DFT results

When Bi1 Li1 Sr1 (P4/nmm, #129) is calculated with PET-MAD-S 1.6 (machine-learned potential), the cell volume per atom is 29 Å³/atom.

When double perovskite Sr2CuOsO6 is calculated with GGA-PBEsol (remark: doubtful), the cell volume per atom is 12 Å³/atom.

We ran HSE on In2 N3 Sc1 (P3m1, #156) and found that its cell volume per atom is 15 Å³/atom.

We ran HSE03 on B2 NiAl and found that its cell volume per atom is 12 Å³/atom. When it is measured, the volume is 11.96 Å³/atom (diffraction).

When Zr2Nb3TaGe4 (Pm) is calculated with r²SCAN, the cell volume per atom is 17 Å³/atom.

We ran GGA-PBEsol on Au5 Hf3 (P4/mmm, #123) and found that its cell volume per atom is 18 Å³/atom.

When In2 La1 Pd8 (P-1, #2) is calculated with GGA-PBEsol (remark: doubtful: it relaxed to a cell whose proportions differ from the given one's by over 8%), the cell volume per atom is 17 Å³/atom.

We ran r²SCAN+D3(BJ)-ATM on Ti5Se4 (I4/m) and found that its cell volume per atom is 18 Å³/atom.

When Sc8 Y1 (I4/mmm, #139) is calculated with PET-OMat-S (machine-learned potential), the cell volume per atom is 25 Å³/atom.

When ThCr2Si2-type NpFe2Ge2 is calculated with GGA-PBEsol (remark: doubtful), the cell volume per atom is 15 Å³/atom.

When ordered Mg0.25Zn0.75Se0.125S0.125Te0.75 (Cm, #8) is calculated with SevenNet-l3i5 (machine-learned potential), the cell volume per atom is 29 Å³/atom.

When Al1 Ga2 Ir2 La2 (Cm, #8) is calculated with optB88-vdW, the cell volume per atom is 21 Å³/atom.

We ran r²SCAN on Al1 Ga1 O5 Ti1 (Cmc21, #36) and found that its cell volume per atom is 11 Å³/atom.

We ran GGA-PBEsol on Ir1 Pd1 Yb1 (Imma, #74) (remark: doubtful: two programs disagree under PBEsol) and found that its cell volume per atom is 18 Å³/atom.

When C3 Hf1 Ta2 V1 (P1, #1) is calculated with SevenNet-l3i5 (machine-learned potential), the cell volume per atom is 12 Å³/atom.

When ordered K0.5Na0.5CaBr3 (R3, #146) is calculated with PET-OMAD-S (machine-learned potential), the cell volume per atom is 32 Å³/atom.

When GaAl2N2P (Cm) is calculated with PET-OMAD-S (machine-learned potential), the cell volume per atom is 14 Å³/atom.

When Mo2 Ta3 W1 (Cmmm, #65) is calculated with r²SCAN, the cell volume per atom is 17 Å³/atom.

When Ag2 Mg1 S4 Ti1 (I-4, #82) is calculated with PET-OMAD-S (machine-learned potential), the cell volume per atom is 22 Å³/atom.

We ran PET-OMat-S (machine-learned potential) on Pt1 S2 (Pnnm, #58) and found that its cell volume per atom is 18 Å³/atom. In experiments on Pt1 S2 (P-3m1), the volume is 18.26 Å³/atom (diffraction).

We ran SevenNet-0 (machine-learned potential) on W3Ni2Al3 (P-62m) and found that its cell volume per atom is 14 Å³/atom.

We ran r²SCAN on ordered Al0.3In0.1Ga0.6P (P1, #1) and found that its cell volume per atom is 21 Å³/atom.

When ordered Zr0.5Ti0.5VMo2N4 (C2/m, #12) is calculated with GGA-PBEsol, the cell volume per atom is 10 Å³/atom.

We ran r²SCAN on Sc1 Se4 Y4 (I4/m, #87) and found that its cell volume per atom is 25 Å³/atom.